* LiAlO2 (P41212, No. 92): MACE-MPA-0 (machine-learned potential) volume 10.9 Å³/atom; vs experiment: volume 10.52 Å³/atom (diffraction)
* WMoSi4 (P4/mmm, No. 123): PET-MAD-S 1.6 (machine-learned potential) volume 13.3 Å³/atom